We ran GGA-PBEsol on N6W5Zr (P-3m1) and found that its volume is 10.3 Å³ per atom.

We ran GGA-PBEsol on monoclinic wolframite NbO4Sc (+3% biaxial strain in the (001) plane) and found that its volume is 11.9 Å³ per atom.

When S3Sb2 (R-3m) is calculated with rVV10, the volume is 25.1 Å³ per atom. As measured, S3Sb2 (Pnma) has a volume of 24.37 Å³/atom (diffraction).

When CuPd4 (Fmmm) is calculated with r²SCAN, the volume is 14.3 Å³ per atom.

We ran Stillinger-Weber (force field) on HgTe (F-43m) (+1% uniaxial strain along [111]) and found that its volume is 33.8 Å³ per atom. Experiment gives unstrained HgTe (F-43m) a volume of 33.50 Å³/atom (diffraction).

When AsGeK (R3m) is calculated with GGA-PBEsol, the volume is 26.8 Å³ per atom.

When Sr3Ca3Ga4As8 (C2) is calculated with r²SCAN, the volume is 25.7 Å³ per atom.

We ran r2SCAN+rVV10 on ScIn2N3 (P-3m1) (-0.75% biaxial strain in the (0001) plane) and found that its volume is 12.1 Å³ per atom.

When HfPtS3Se (Cm) is calculated with rVV10, the volume is 22.2 Å³ per atom.

We ran GGA-PBEsol on Mg2CdZnTe4 (P-4m2) (+1% biaxial strain in the (110) plane) and found that its volume is 32.4 Å³ per atom.

When AgZn2InSe4 (I-42m) is calculated with GGA-PBEsol, the volume is 24.7 Å³ per atom.

When CuO3Ru (Pmmm) is calculated with r²SCAN, the volume is 11.1 Å³ per atom.

When CaCd2Sb2 (P-3m1) (at 8 GPa) is calculated with BEEF-vdW, the volume is 25.9 Å³ per atom. In the lab, CaCd2Sb2 (P-3m1) at ambient pressure shows a volume of 28.44 Å³/atom (diffraction).

We ran MS-PBEl on Ni4GeSi (P4/mmm) and found that its volume is 12.6 Å³ per atom.

When AgBaO2 (Cmmm) is calculated with r2SCAN+rVV10, the volume is 16.5 Å³ per atom.

When antiperovskite InLa3O (Pm-3m) (at 1 GPa) is calculated with r²SCAN, the volume is 26.0 Å³ per atom.

When SnC7 (P-43m) is calculated with AM05+SOC, the volume is 8.0 Å³ per atom.

We ran PET-OMat-S (machine-learned potential) on AlGaLa (P6_3/mmc) and found that its volume is 24.6 Å³ per atom.

When Mg3Zn2 (P-3m1) is calculated with mBEEF, the volume is 19.9 Å³ per atom.

We ran r²SCAN on Br6Li2RbSb (R-3) (+0.8% biaxial strain in the (0001) plane) and found that its volume is 35.0 Å³ per atom.

When AuPd (Pmmn) is calculated with GGA-PBEsol, the volume is 15.7 Å³ per atom.

When Cs2KNa3Rb2S4 (Fmm2) is calculated with GGA-PBEsol, the volume is 29.8 Å³ per atom.

We ran GFN1-xTB (tight binding) on Al3Ga2PAs4 (Imm2) and found that its volume is 22.3 Å³ per atom.

When AuBr3IKRb (Pm) is calculated with GGA-PBEsol, the volume is 36.5 Å³ per atom.